Mo3S5Te, 2D slab, in-plane strain: +2%, biaxial; PET-MAD-S 1.6 (machine-learned potential); energy relative to the unstrained cell: 10.44 meV/atom; mean in-plane stress, positive in tension: 2.613 N/m
fcc Nb; PBEsol; volume: 18.1 Å³/atom; vs experiment: Nb (Im-3m): volume = 17.98 Å³/atom (diffraction)